crystal	symmetry	system	method	remark	result	expt.
Ag$_{4}$FeHf$_{5}$	P4/mmm	-	rev-vdW-DF2	doubtful: it includes the strain energy of another functional's geometry	formation energy -0.05 eV/atom	-
Cd5ZnSSe5	P3m1	-3% biaxial strain in the (0001) plane, other dimensions held	PBE0-1/3	-	computed band gap 2.84 eV	-
Hg$_{2}$MgSe$_{3}$	P$\bar{3}$m1	-	M06-SX	-	density of states within about 0.2 eV of the Fermi level 0.208 states/eV per atom	-
BeCa$_{3}$N$_{2}$O	P4/mmm	-	MACE-MPA-0 (machine-learned potential)	-	formation energy -1.58 eV/atom	-
CoRh$_{3}$Ru$_{4}$	Pm	-	DFT-PBEsol	-	net magnetic moment 0.21 μB/atom	-
rhombohedral perovskite NbKO$_{3}$	-	-1.5% (11$\bar{2}$0) biaxial strain	DFT (LDA)	-	volume 12.2 Å³/atom	unstrained NbKO3 (P4mm): volume 12.98 Å³/atom (diffraction)
FeBSi	C2/m	-	BEEF-vdW	doubtful: it includes the strain energy of another functional's geometry	formation energy -0.24 eV/atom	-
ZnIr$_{4}$Ca$_{2}$Si$_{3}$	P$\bar{4}$m2	-	DFT-r2SCAN	-	elastic constant C33 231.3 GPa; elastic constant C44 50.87 GPa; Poisson's ratio (Hill average) 0.338; longitudinal speed of sound in a polycrystal 4.947 km/s; transverse speed of sound in a polycrystal 2.446 km/s; elastic Debye temperature 318.7 K	-